First-principles data

compound	symmetry	case	method	volume [Å³ per atom]	experiment
Mn	Fm-3m	at 6 GPa	LDA	9.9	Mn (I-43m) at ambient pressure: volume 12.20 Å³/atom (diffraction)
Ge5Si3	Cm	+1% biaxial strain in the (001) plane	PET-MAD-S 1.6 (machine-learned potential)	22.0	-
Fe<sub>2</sub>CoPt	Cmmm	-	EAM (force field)	11.9	-
rock-salt VC	Fm-3m	-	PBE	9.0	volume 9.14 Å³/atom (diffraction)
Hf<sub>2</sub>ZrTiO<sub>8</sub>	I-42m	uniaxial [110] strain of -1%	PBEsol	10.8	-
SnOS	P3m1	-	vdW-DF	20.0	-
AlB<sub>5</sub>N<sub>3</sub>P<sub>3</sub>	Cm	-	PET-OMAD-S+D3(BJ) (machine-learned potential)	11.7	-
Pt<sub>2</sub>PdNiSi<sub>4</sub>	Pm	-	PBE	14.5	-
In<sub>2</sub>O	Pn-3m	-	WC	22.0	-
WMo<sub>3</sub>O<sub>12</sub>	Pm	-	rev-vdW-DF2	12.7	-
LaCuS2	P21/c	-	PBEsol	19.9	volume 20.70 Å³/atom (diffraction)
YBaO3	Imma	-	r2SCAN	16.8	-
delta′-Ti2N	I41/amd	-	LDA	12.0	volume 12.58 Å³/atom (diffraction)
La<sub>10</sub>MnGa<sub>3</sub>	P6<sub>3</sub>/mmc	-	PBE	30.9	-
TiVO<sub>4</sub>	P2<sub>1</sub>/c	-	MACE-MPA-0 (machine-learned potential)	10.6	-
Pb4GeSn3	P2	-2% uniaxial strain along [001]	PBEsol	35.8	-